First-principles data

Q: What does PET-MAD-S 1.6 (machine-learned potential) give for ordered BaSe$_{0.2}$S$_{0.6}$Te$_{0.2}$ in Cm, monoclinic (remark: without LO-TO splitting)?
A: The highest phonon wavenumber at q = 0 (without LO–TO splitting) is 203 1/cm.

Q: What does r²SCAN give for Sr$_2$Se$_3$ in I4$_1$md, tetragonal (keeping the Ba$_2$Se$_3$ lattice)?
A: The theoretical E$_{gap}$ is 0.90 eV.

Task: estimate the HSE06 result for AlN in R3m, rhombohedral (under 5 GPa pressure).
Answer: theoretical direct band gap 5.814 eV
Experiment gives AlN (F-43m) a smallest direct gap of 5.93 eV (film, spectroscopic ellipsometry).

Task: estimate the SevenNet-l3i5 (machine-learned potential) result for ordered Rb$_{0.5}$Cs$_{0.5}$CdAs in P$\bar{3}$m1, trigonal.
Answer: minimum optical phonon frequency ω$_{min}$ at the Γ point (imaginary modes negative) 28.97 1/cm

Task: estimate the r²SCAN result for Ta4W in I4/m.
Answer: density of electronic states g(E) within roughly 0.2 eV on either side of the Fermi level 0.998 states/eV per atom

Task: estimate the PET-OMat-S (machine-learned potential) result for AcSCl in F$\bar{4}$3m, cubic (biaxial ε$_∥$ = -1%, (111) plane).
Answer: average volume per atom 29.1 Å³/atom

Task: estimate the r²SCAN result for MgCd4SeTe4 in Imm2 (remark: without LO-TO splitting).
Answer: highest phonon wavenumber at q = 0 (without LO–TO splitting) 274 1/cm

Task: estimate the r²SCAN result for BaAg$_2$P$_2$ in I4/mmm, tetragonal.
Answer: density of electronic states g(E) within roughly 0.2 eV on either side of the Fermi level 0.204 states/eV per atom

Q: What does PET-OMAD-S (machine-learned potential) give for IrIn$_6$ in P4/mmm, tetragonal (biaxial ε$_∥$ = -3%, (001) plane)?
A: The total energy per atom referenced to zero strain is 14.12 meV per atom and the direction-averaged in-plane stress σ$_{ip}$ (positive for tension) is -3.169 GPa.

Q: What does HISS give for Mg$_3$Ca in Fm$\bar{3}$m, cubic (keeping the Mg$_3$La lattice)?
A: The density of electronic states g(E) within roughly 0.2 eV on either side of the Fermi level is 0.448 states/eV per atom and the average electron speed at the Fermi level is 8.545 10⁵ m/s.

Q: What does r2SCAN+D3(BJ)-ATM give for K$_2$VCl$_3$F in Immm, orthorhombic (remark: not the ground state; doubtful)?
A: The CBM effective mass is 0.96 m₀.

Task: estimate the SG4 result for ZrAuGa$_2$ in P4/mmm, tetragonal (under 1.5 GPa pressure) (remark: without LO-TO splitting).
Answer: highest phonon wavenumber at q = 0 (without LO–TO splitting) 236 1/cm

Q: What does r²SCAN give for ZrO$_2$ in Pnma, orthorhombic?
A: The minimum optical phonon frequency ω$_{min}$ at the Γ point (imaginary modes negative) is 60.65 1/cm, the average lattice thermal conductivity at 300 K is 12.53 W/(m K) and the directionally averaged lattice thermal conductivity at 300 K without isotope scattering is 12.68 W/(m K).
Measurements on ZrO2 (cubic, Fm-3m) find a thermal conductivity of 2 W/(m K) (ceramic).

Q: What does r2SCAN+D3(BJ) give for HfSnTe3S in P-1?
A: The density of electronic states g(E) within roughly 0.4 eV on either side of the Fermi level is 0.370 states/eV per atom and the ΔE$_{mix}$ vs. C2/m HfSnS$_4$ and C2/m HfSnTe$_4$ is 10 meV per atom.

Task: estimate the LDA (VWN) result for LiYSTe in P3m1.
Answer: CBM effective mass 0.84 m₀

Task: estimate the r²SCAN result for Lu2Sc2N2O3 in Cm.
Answer: mean bond length at the Lu site for 3-fold coordination 2.179 Å and mean bond length at the Sc site for 3-fold coordination 2.103 Å